{"formula": "ZnBeGe2N4", "sg": "Pmn2_1, orthorhombic", "xc": "DFT (r2SCAN)", "formation energy per atom [eV atom⁻¹]": -0.53}
{"formula": "Sn2O3", "sg": "P2_1/c, monoclinic", "xc": "G0W0 from r2SCAN", "offset of the lowest direct bandgap above the fundamental bandgap in one-shot GW before excitonic corrections [eV]": 0.02}
{"formula": "Y2Ir6B", "sg": "Fm-3m, cubic", "xc": "DFT (r2SCAN)", "cell volume per atom [Å³/atom]": 15.3}
{"formula": "GeSb4Se4", "sg": "P-3m1, trigonal", "xc": "optB86b-vdW", "calculated band-gap energy [eV]": 0.00}
{"formula": "BaHgS2", "sg": "Pmc2_1, orthorhombic", "case": "(120) surface", "xc": "DFT (r2SCAN)", "surface energy per unit area [J m-2]": 0.46}
{"formula": "ScGaO3", "sg": "P6_3cm, hexagonal", "xc": "G0W0 with spin-orbit coupling", "calculated band-gap energy [eV]": 5.52}
{"formula": "Dy2FeSi2", "sg": "C2/m", "xc": "DFT (r2SCAN)", "bulk modulus B0 [GPa]": 95}
{"formula": "monoclinic LaTaO4", "sg": "P2_1/c, monoclinic", "xc": "DFT (r2SCAN)", "cell volume per atom [Å³/atom]": 13.7, "measured": "volume = 13.58 Å³/atom (diffraction)"}
{"formula": "Sc3S", "sg": "Cmcm, orthorhombic", "xc": "DFT (r2SCAN)", "remark": "the magnetic order is undecided", "magnetization M [μ_B/atom]": 0.00}
{"formula": "LiBeAsO4", "sg": "I-4, tetragonal", "xc": "DFT (r2SCAN)", "G [GPa]": 51, "E-modulus [GPa]": 124}
{"formula": "Ba2InOsO6", "sg": "Fm-3m, cubic", "xc": "DFT (r2SCAN)", "magnetization M [μ_B/atom]": 0.00}
{"formula": "Zr8Bi", "sg": "Cmcm, orthorhombic", "case": "(001) surface", "xc": "DFT (r2SCAN)", "vacuum work function [eV]": 3.99}
{"formula": "A15 Ti3Hg", "xc": "DFT (r2SCAN)", "largest local moment [μB]": 0.38, "spontaneous magnetization [T]": 0.00, "absolute spin polarisation at the Fermi level [%]": 0.00, "energy of the lowest non-ferromagnetic order relative to the ferromagnetic state [meV per magnetic atom]": -5}
{"formula": "Na4CdP2", "sg": "R-3m, rhombohedral", "xc": "DFT (r2SCAN)", "G [GPa]": 14, "E-modulus [GPa]": 35}
{"formula": "NbAu", "sg": "P4/nmm, tetragonal", "case": "(102) surface", "xc": "DFT (r2SCAN)", "surface energy per unit area [J m-2]": 1.89}
{"formula": "PrTiGe", "sg": "P4/nmm", "xc": "DFT (LDA)", "remark": "4f moments left out", "magnetization M [μ_B/atom]": 0.00}